DFT results

When RuSi (phase not stated) is measured, the formation enthalpy is -67 kJ/mol (298 K). Within SevenNet-l3i5 (machine-learned potential), RuSi (P-6m2) is found to have a formation enthalpy of -0.57 eV per atom.
K₂TiWO₆ (Amm2) was studied in r2SCAN meta-GGA, where its formation enthalpy equals -2.60 eV per atom.
L12 Ni₃Pt (Pm3̄m) was studied in MACE-MPA-0 (machine-learned potential), where its formation enthalpy equals -0.06 eV per atom.
Within DFT (PBEsol), Au₂Si (P6₃/mmc) is found to have a formation enthalpy of 0.16 eV per atom.
W₂Mo₂Se₃Te₅ (P3m1) was studied in MS2 (remark: doubtful: it includes the strain energy of another functional's geometry), where its formation enthalpy equals -0.34 eV per atom.
InGaTe₃ (P6₃/mmc) was studied in PET-MAD-S 1.6 (machine-learned potential), where its formation enthalpy equals -0.18 eV per atom.
Within MACE-MPA-0 (machine-learned potential), ZrSi₃C₂Ge₂ (P3m1) (remark: doubtful: it relaxed to a cell whose proportions differ from the given one's by over 8%) is found to have a formation enthalpy of 0.07 eV per atom.
Within DFT (PBE), Ho₂FeC₄ (Ibam) is found to have a formation enthalpy of -0.31 eV per atom.
Pb₂HfTiO₆ (Pmm2) was studied in MACE-MPA-0 (machine-learned potential), where its formation enthalpy equals -2.59 eV per atom.
Within DFT (PBEsol), Pb₂Sn₈Se₅Te₅ (Cm) is found to have a formation enthalpy of -0.38 eV per atom.
Within DFT-LDA, Y₂Sc₂InN₅ (R3m) (remark: doubtful: it includes the strain energy of another functional's geometry) is found to have a formation enthalpy of -1.72 eV per atom.
Within vdW-DF-C09, CsMnAs₂Te₇ (C2) (remark: doubtful: it includes the strain energy of another functional's geometry) is found to have a formation enthalpy of -0.01 eV per atom.
CoTi2P2Cl2 (Cm) was studied in DFT (PBEsol), where its formation enthalpy equals -0.91 eV per atom.
HfTa₂C₃ (P2/m) was studied in r2SCAN meta-GGA, where its formation enthalpy equals -0.90 eV per atom.
Within DFT (PBEsol), Ba₂NiCl₄I₂ (I4/mmm) is found to have a formation enthalpy of -1.68 eV per atom.
NbWAs₂P₂ (Cm) was studied in r2SCAN meta-GGA, where its formation enthalpy equals -0.42 eV per atom.
Within DFT (PBE), CoNi6Al (P4/mmm) is found to have a formation enthalpy of -0.20 eV per atom.
Within DFT (PBEsol), LiSnNO (Pca2₁) is found to have a formation enthalpy of -1.01 eV per atom.
WP (P6̄m2) was studied in rSCAN, where its formation enthalpy equals -0.46 eV per atom.
Within PET-OMat-S (machine-learned potential), Y6ScInN8 (C2/m) is found to have a formation enthalpy of -1.54 eV per atom.
HfTi5N6 (P-6m2) was studied in PET-MAD-S 1.6 (machine-learned potential), where its formation enthalpy equals -1.89 eV per atom.
Within DFT-LDA, AuGaSTe (R3m) is found to have a formation enthalpy of -0.20 eV per atom.
Within DFT (PBEsol), Pb2ZrTiO6 (Pmm2) is found to have a formation enthalpy of -2.44 eV per atom.
Within DFT-LDA, Sn₂Ge₅C (P3m1) (remark: doubtful: it includes the strain energy of another functional's geometry) is found to have a formation enthalpy of 0.35 eV per atom.
Within SCAN, HfTiV₂N₄ (P2/m) (remark: doubtful: it includes the strain energy of another functional's geometry) is found to have a formation enthalpy of -1.55 eV per atom.
TiTaNb2N4 (P3m1) was studied in DFT (PBEsol), where its formation enthalpy equals -1.44 eV per atom.
Within vdW-DF-cx, Au₃Cu₅Sn₈ (P3̄m1) is found to have a formation enthalpy of -0.04 eV per atom.
Experimentally, Nb2O5 (phase not stated) has a formation enthalpy of -455.2 kcal/mol (298 K, combustion calorimetry). Within r2SCAN meta-GGA, Nb₂O₅ (I4/mmm) is found to have a formation enthalpy of -2.79 eV per atom.
Within DFT-LDA, Co₂GeSi (P2₁/c) (remark: doubtful: it includes the strain energy of another functional's geometry) is found to have a formation enthalpy of -0.47 eV per atom.
HgZnGaAs2 (P2/m) was studied in DFT (PBE), where its formation enthalpy equals 0.10 eV per atom.
Within DFT (PBEsol), Ag₂AlGaS₄ (I4̄) is found to have a formation enthalpy of -0.64 eV per atom.
Experiment gives Ti3Al (P63/mmc) a formation enthalpy of -100 kJ/mol. Within DFT (PBEsol), Ti₃Al (P6₃/mmc) is found to have a formation enthalpy of -0.29 eV per atom.